Simulation summary

## Al₂AsIn₂P₅ (space group I-4m2)
HSE06 results
theoretical E_g: 0.00 eV

## AlB₂Fe₂ MAB phase, +2.4% biaxial strain in the (001) plane
LDA results
theoretical E_g: 0.00 eV
experiment: unstrained AlB2Fe2 (Cmmm): band gap 0 eV (metallic, no gap)

## InN (space group P4₂/mnm), -1.5% biaxial strain in the (001) plane, other dimensions held
HSE06 results
theoretical E_g: 0.96 eV
experiment: InN (phase not stated): band gap 0.7 eV (298 K, low doping, approximate)

## C2N2Te3 (space group Pnma)
evGW0@PBEsol results
theoretical E_g: 2.99 eV

## HgSe₂Zn (space group P2₁/m), on the lattice of ZnHgS2
HSE06 results
theoretical E_g: 1.05 eV

## AsCl3 (space group R-3), at 2 GPa
DSH results
theoretical E_g: 5.85 eV

## Pt₂Se₆Zr (space group C2/m)
GW (G0W0@HSE06) results
theoretical E_g: 1.33 eV

## Ti3Ni (space group Pm-3n)
AM05 results
theoretical E_g: 0.00 eV